First-principles data

hafnium oxide (space group Pca2_1, orthorhombic), (001)-plane biaxial strain: -1.2%; DFT (PBEsol); average volume per atom: 11 A^3/atom [observed: unstrained HfO2 (P21/c): volume = 11.53 Å³/atom (diffraction)]
wurtzite Si0.5Ge0.5 (space group P6_3mc, hexagonal), uniaxially strained by -3% along [11-20]; DFT (PBE); average volume per atom: 21 A^3/atom
loellingite iron diarsenide; DFT (PBEsol) (remark: doubtful: the gap is so narrow that the bands may be inverted); average electron effective mass: 1.37 m0
W3MoO12 (space group P4); PET-MAD-S 1.6 (machine-learned potential); average volume per atom: 14 A^3/atom
CdZn5O6 (space group Cm); DFT (PBE); average volume per atom: 13 A^3/atom
Sb2STe2 (space group R3m), +1% biaxial strain in the (0001) plane; r2SCAN+rVV10 (remark: doubtful: the k-points may have missed a band edge, or a crossing of bands); computed band gap: 0.4 eV
ferroelectric lithium niobate; DFT (PBEsol); lowest zone-center optical phonon frequency (negative if imaginary): 148.3 cm^-1; ε_∞ (isotropic average): 5.483; zero-frequency electronic refractive index (directional average): 2.341; birefringence (n_e − n_o): -0.036 [observed: electronic permittivity = 4.5 (single crystal, at 1060 nm, square of refractive index at 1.06 um), refractive index = 2.286 (trigonal, at 633 nm), size of the birefringence = 0.09 (single crystal, at 589 nm)]
ordered Zr0.5Hf0.5O2 (space group P-4m2, tetragonal); LAK; computed band gap: 5.0 eV
ZrNbFe4 (space group F-43m, cubic); SevenNet-0 (machine-learned potential); formation energy: -0.2 eV atom⁻¹
NiSeO3 (space group Pnma); PBE+U; formation energy: -1.3 eV atom⁻¹ [observed: NiSeO3 (phase not stated): formation enthalpy = -135.6 kcal/mol (298 K)]
Hf5Zr2N7 (space group C2/m, monoclinic), at p = 3 GPa; DFT (PBE); electronic DOS in a window of about ±0.4 eV centered on the Fermi energy: 0.304 states/eV per atom
TaNb2C3 (space group Amm2, orthorhombic), in the unit cell of TaNb2N3; DFT (PBEsol); nearest-neighbor distance averaged over all atoms: 2.214 Å; average distance from the C site to its 6 nearest neighbors: 2.216 Å